Simulation summary

Formula	Space group	Case	Functional	Remark	Mean atomic volume [A^3/atom]	expt.
carbon ditelluride	P42/mnm, tetragonal	-	r2SCAN+rVV10+SOC	-	35.6	-
paratellurite (tellurium dioxide)	-	(001) plane strained biaxially by +2%	PET-OMat-S (machine-learned potential)	-	16.3	unstrained TeO2 (P41212): volume 14.70 Å³/atom (diffraction)
AlZnNd	P-62m, hexagonal	-	DFT-PBEsol	-	20.7	-
lanthanum monogermanide	Cmcm, orthorhombic	-	r2SCAN+SOC	-	27.1	-
lead dioxide	I41/amd, tetragonal	-	r2SCAN+rVV10	-	15.8	PbO2 (P42/mnm): volume 13.88 Å³/atom (diffraction)
PtHf3Se8	P-3m1, trigonal	(0001) plane strained biaxially by -1.5%	rev-vdW-DF2	-	23.6	-
Ga3In3AsP5	Pm, monoclinic	-	r2SCAN+D3(BJ)	-	24.2	-
HfY5N6	C2/m, monoclinic	under 15 GPa	DFT-HSE06	-	13.0	-
AuZrMg	P-62m, hexagonal	-	DFT-HSE06	-	19.9	-
In2RuZr6	P-62m, hexagonal	-	DFT-r2SCAN	-	22.0	-
InCu4Mn	F-43m, cubic	FM configuration	DFT (LDA)	-	12.9	-
Pd12AuSn3	P4/mmm	+2% uniaxial strain along [001]	SOGGA	-	15.4	-
indium(III) telluride	Fdd2, orthorhombic	-	PET-OMat-S (machine-learned potential)	doubtful: it relaxed to a cell whose proportions differ from the given one's by over 8%	32.2	In2Te3 (F-43m): volume 35.18 Å³/atom (diffraction)
AgAu2Sb	Pmmm	-	r2SCAN-L	-	22.2	-
Al2RuNiLa	P4/nmm, tetragonal	-	PET-OMat-S (machine-learned potential)	-	18.4	-
WYN3	C2/c, monoclinic	-	MACE-MPA-0+D3(BJ) (machine-learned potential)	-	14.9	-